Simulation summary

Within HSE, monoclinic ordered Ga0.5Al0.5BP2 [Pm, no. 6] (-0.8% isotropic strain within the (100) plane) is found to have a theoretical band gap of 1.1 eV. Within PET-OMat-S (machine-learned potential), CdHg2ZnS4 [R3m] (remark: without LO-TO splitting) is found to have a top optical phonon of 301 cm-1. Within GGA-PBEsol, orthorhombic LaYCu2Al6 [Amm2, no. 38] (remark: without LO-TO splitting) is found to have a top optical phonon of 368 cm-1. Y3GaO6 [Cmc21] (at 8 GPa) was studied in HSE, where its volume equals 13 Å³/atom. Within GGA-PBEsol, tetragonal MgZn2SSe2 [I-4m2, no. 119] is found to have an elastic Debye temperature of 277.4 K. In2TeSSe [Cc] was studied in SevenNet-l3i5 (machine-learned potential), where its energy of formation equals -0.5 eV/atom. monoclinic ordered AuIn0.5Al0.5SSe [C2, no. 5] (-1% isotropic strain within the (010) plane) was studied in SevenNet-l3i5 (machine-learned potential), where its energy relative to the unstrained cell equals 1.010 meV/atom and its mean in-plane stress, positive in tension equals -0.638 GPa. tetragonal AuBiW2O8 [I-4, no. 82] was studied in r²SCAN, where its lowest optical phonon at the zone centre (negative if imaginary) equals 44.12 cm⁻¹, its mean electronic relative permittivity equals 5.487, its long-wavelength refractive index (mean over directions) equals 2.342 and its birefringence (extraordinary less ordinary index) equals -0.091. Within GGA-PBEsol, SrMn2NAs [Cmcm] (remark: without LO-TO splitting) is found to have a top optical phonon of 735 cm-1. rhombohedral PtNi [R-3m, no. 166] was studied in GGA-PBEsol (remark: without LO-TO splitting), where its top optical phonon equals 261 cm-1. Within HSE, rhombohedral MgBe2Zn2S5 [R3m, no. 160] is found to have a theoretical smallest direct gap of 4.045 eV. tetragonal ScMnPt2 [I4/mmm, no. 139] (fixed TiMnPt2 cell) was studied in SevenNet-l3i5 (machine-learned potential) (remark: without LO-TO splitting), where its top optical phonon equals 243 cm-1. Zr6AlO [R-3] was studied in HSE, where its density of states within about 0.2 eV of the Fermi level equals 0.600 states/eV per atom. Within GGA-PBEsol, cubic Au7Sn [Fm-3m, no. 225] (fixed Pt7Sn cell) is found to have an electron-phonon coupling constant λ of 0.292 and an electrons' mean free path at 300 K of 12.53 nm. AgTlTe [P-6m2] was studied in PET-OMat-S (machine-learned potential), where its volume equals 32 Å³/atom. As measured, AgTlTe (Pnma) has a volume of 27.44 Å³/atom (diffraction). triclinic CdAlInSeTe3 [P1, no. 1] was studied in rev-vdW-DF2 (remark: doubtful: it includes the strain energy of another functional's geometry), where its energy of mixing from CdAl2SeTe3 and CdIn2SeTe3 in the P1 structure equals -2.975 meV/atom. CsErS2 [R-3m] (+2.4% biaxial strain in the (0001) plane) was studied in PET-OMat-S (machine-learned potential), where its volume equals 30 Å³/atom. Within PET-OMat-S (machine-learned potential), trigonal B3P2Sb [P3m1, no. 156] (+0.75% isotropic strain within the (0001) plane) is found to have an energy relative to the unstrained cell of 1.539 meV/atom and a mean in-plane stress, positive in tension of 2.338 GPa. Within HSE, tetragonal Sr4ZnAu [P4/mmm, no. 123] is found to have a theoretical band gap of 0.0 eV. Ti2CN [Pmmn] was studied in HSE, where its theoretical band gap equals 0.0 eV. Within GGA-PBEsol, hexagonal WZrC2 [P-6, no. 174] is found to have an energy of formation of 0.0 eV/atom. trigonal In4Al2P3Sb3 [P3m1, no. 156] (uniaxially strained by +1.6% along [11-20], zero transverse strain) was studied in GGA-PBEsol (remark: without LO-TO splitting), where its top optical phonon equals 415 cm-1. Within mBJ, Ba2AuP [Fm-3m] is found to have a mean electron mass of 0.21 m_e. cubic NiSe [Fm-3m, no. 225] was studied in LDA (VWN), where its density of states within about 0.4 eV of the Fermi level equals 0.754 states/eV per atom. Within r²SCAN, rhombohedral SrPdCl6 [R-3, no. 148] (remark: without LO-TO splitting) is found to have a top optical phonon of 327 cm-1. Within rVV10, trigonal Mo3S4Se2 [P3m1, no. 156] is found to have a theoretical band gap of 0.0 eV. Within LDA, Co2RuSi2 [Fmmm] is found to have a volume of 12 Å³/atom. tetragonal CoNiTe2O2 [P4mm, no. 99] was studied in TASK, where its density of states within about 0.2 eV of the Fermi level equals 0.539 states/eV per atom, its spin polarisation near the Fermi level equals -7.61 % and its largest spin moment on one atom equals 2.443 μB. La2PtS [R-3m] (on the lattice of La2PtSe) was studied in GGA-PBEsol, where its lowest optical phonon at the zone centre (negative if imaginary) equals 65.93 cm⁻¹. Ba4N2HI [R-3m] (+1.5% uniaxial strain along [0001]) was studied in r²SCAN, where its volume equals 28 Å³/atom. Within r²SCAN+rVV10, orthorhombic Nb3Au [Cmmm, no. 65] is found to have a volume of 18 Å³/atom. In the lab, Nb3Au (Pm-3n) shows a volume of 17.73 Å³/atom (diffraction). Within r²SCAN, In2Ga2N3Sb [R3m] (at 16 GPa) is found to have a volume of 15 Å³/atom.